At the HISS level, CrAl2 (P6/mmm) shows an atomic volume of 13.2 Å^3/atom.
At the r²SCAN level, GaAl2P3 (I-4m2) (+2.4% uniaxial strain along [001]) shows an atomic volume of 20.6 Å^3/atom.
According to AM05, B1 SrSe (-1.2% biaxial strain in the (001) plane) has an atomic volume of 29.5 Å^3/atom. When unstrained SrSe (Fm-3m) is measured, the volume is 30.23 Å³/atom (diffraction).
According to PBEsol, Ag2Ga2S3Te (C2) (-1.5% biaxial strain in the (001) plane) has an atomic volume of 22.6 Å^3/atom.
At the PBEsol level, Mo2GaC MAX phase (P6_3/mmc) (+2% biaxial strain in the (0001) plane) shows an atomic volume of 13.2 Å^3/atom.
At the HSE06+D3 level, Te2Se (P6_3mc) (+1% uniaxial strain along [1-100]) shows an atomic volume of 30.0 Å^3/atom.
At the PET-OMAD-S (machine-learned potential) level, Ag3TiRh4 (P4/mmm) shows an atomic volume of 14.7 Å^3/atom.
According to PET-OMAD-S (machine-learned potential), MoRu2Al (P4/mmm) has an atomic volume of 13.7 Å^3/atom.